Computed values

Task: estimate the r2SCAN meta-GGA result for cubic Zr6CuGa [Pm-3].
Answer: E_form -0.18 eV atom⁻¹

Q: What does MACE-MPA-0 (machine-learned potential) give for rhombohedral GaSiP [R3m]?
A: The E_form is -0.26 eV atom⁻¹.

Q: What does r2SCAN meta-GGA give for monoclinic KRb2InF4 [Pm]?
A: The E_form is -2.62 eV atom⁻¹.

Q: What does DFT (PBEsol) give for PdCu4Sn [F-43m]?
A: The E_form is -0.09 eV atom⁻¹.

Q: What does r2SCAN meta-GGA give for cubic NaSrSb [F-43m]?
A: The E_form is -0.98 eV atom⁻¹.

Q: What does SCAN give for orthorhombic La2Ir2Ag [Immm] (remark: doubtful: it includes the strain energy of another functional's geometry)?
A: The E_form is -0.63 eV atom⁻¹.

Task: estimate the HSE06 hybrid DFT result for orthorhombic Lu2Sc2S3O4 [Amm2].
Answer: E_form -2.94 eV atom⁻¹

Task: estimate the PET-MAD-S 1.6 (machine-learned potential) result for monoclinic Zr4Ti3VAs4 [C2/m].
Answer: E_form -1.09 eV atom⁻¹

Task: estimate the r²SCAN+D3(BJ) result for rhombohedral NbW3S8 [R-3m].
Answer: E_form -0.83 eV atom⁻¹

Task: estimate the MACE-MPA-0 (machine-learned potential) result for trigonal CsInRuH6 [P312].
Answer: E_form -0.18 eV atom⁻¹

Q: What does HSE06 hybrid DFT give for TiMo2VSi4 [Pmm2] (remark: doubtful: it includes the strain energy of another functional's geometry)?
A: The E_form is -0.35 eV atom⁻¹.

Q: What does r²SCAN+D3(BJ) give for monoclinic HfCl2Br2 [P2/c]?
A: The E_form is -1.98 eV atom⁻¹.

Q: What does HSE06 hybrid DFT give for Ta2HfNbC2 [P-1]?
A: The E_form is -0.73 eV atom⁻¹.

Q: What does HSE06 hybrid DFT give for cubic Mn3Pb [Pm-3m] (remark: not the ground state)?
A: The E_form is 0.14 eV atom⁻¹.

Task: estimate the r²SCAN+SOC result for tetragonal CaAuZn2Sn [I4mm].
Answer: E_form -0.46 eV atom⁻¹

Task: estimate the SCAN result for tetragonal Ag2WSe4 [I-42m] (remark: doubtful: it includes the strain energy of another functional's geometry).
Answer: E_form -0.22 eV atom⁻¹

Q: What does DFT (PBEsol) give for TaIr7 [Fm-3m]?
A: The E_form is -0.30 eV atom⁻¹.

Task: estimate the PET-MAD-S 1.6 (machine-learned potential) result for hexagonal Zr3Cu4Si2 [P-62m].
Answer: E_form -0.56 eV atom⁻¹

Task: estimate the RPA@r²SCAN result for hexagonal TiRhAl [P63/mmc].
Answer: E_form -0.77 eV atom⁻¹

Task: estimate the SevenNet-0 (machine-learned potential) result for hexagonal Mg2PtAl [P63/mmc].
Answer: E_form -0.71 eV atom⁻¹

Q: What does PET-OMat-S+D3(BJ) (machine-learned potential) give for orthorhombic Cs2SnBr2Cl2I2 [Fmmm]?
A: The E_form is -1.54 eV atom⁻¹.

Q: What does SOGGA11 give for orthorhombic La2Se3 [Fddd]?
A: The E_form is -2.04 eV atom⁻¹.
In the lab, La2Se3 (I-43d) shows a formation enthalpy of -223 kcal/mol, or -1.93 eV/atom (298 K).

Task: estimate the DFT (PBEsol) result for tetragonal Pd2AlGa [P4/mmm].
Answer: E_form -0.74 eV atom⁻¹

Q: What does DFT (PBEsol) give for KLi2SbSe2S2 [Fmm2]?
A: The E_form is -0.83 eV atom⁻¹.

Q: What does DFT-LDA give for hexagonal TaNi6Cu [P-6m2] (remark: doubtful: it includes the strain energy of another functional's geometry)?
A: The E_form is -0.16 eV atom⁻¹.

Task: estimate the DFT-LDA result for LaGaTeSe [Pmc21].
Answer: E_form -1.28 eV atom⁻¹

Q: What does HSE06 hybrid DFT give for NbMo2 [Cmcm]?
A: The E_form is -0.13 eV atom⁻¹.

Q: What does DFT-LDA give for AlB2-type CaSi2?
A: The E_form is -0.39 eV atom⁻¹.
Measurements on CaSi2 (R-3m) find a formation enthalpy of -151.04 kJ/mol.

Q: What does r2SCAN meta-GGA give for tetragonal WCu [P4/mmm]?
A: The E_form is 0.40 eV atom⁻¹.

Q: What does r²SCAN+rVV10 give for Ga4N2AsSb [Pmm2]?
A: The E_form is -0.08 eV atom⁻¹.

Task: estimate the r2SCAN meta-GGA result for α-RbN3.
Answer: E_form -0.19 eV atom⁻¹
Experiment gives RbN3 (I4/mcm) a formation enthalpy of -0.2929 kJ/mol (thermochemical measurement).

Task: estimate the r²SCAN+SOC result for orthorhombic Ti2Mo2CN [Imm2].
Answer: E_form -0.66 eV atom⁻¹